Calculated properties

DFT (r2SCAN) run on PbCd5S4Se2 (P3m1) finished: cell volume per atom = 27.9 Å^3/atom
rVV10 run on C5H4N2O2 (P2_1/m), at 4 GPa finished: cell volume per atom = 8.3 Å^3/atom [observed: C5H4N2O2 (P21/m) at ambient pressure: volume 10.17 Å³/atom (293 K, diffraction)]
MACE-MPA-0 (machine-learned potential) run on GeMg4O5 (I4/mmm) finished: cell volume per atom = 10.8 Å^3/atom
DFT (r2SCAN) run on Hf6CrOsRu4 (Immm) (remark: doubtful) finished: cell volume per atom = 16.9 Å^3/atom
hybrid DFT (HSE06) run on Ba4Al6O12S (I-43m) finished: cell volume per atom = 18.6 Å^3/atom
DFT (PBEsol) run on MgSnSe2 (P4/nmm) finished: cell volume per atom = 23.7 Å^3/atom
LAK run on TaC (P6_3/mmc), started as NiAs type finished: cell volume per atom = 12.0 Å^3/atom [observed: TaC (Fm-3m): volume 11.04 Å³/atom (diffraction)]
r2SCAN+D3(BJ) run on orthorhombic I finished: cell volume per atom = 41.6 Å^3/atom [observed: volume 41.15 Å³/atom (100 K, diffraction)]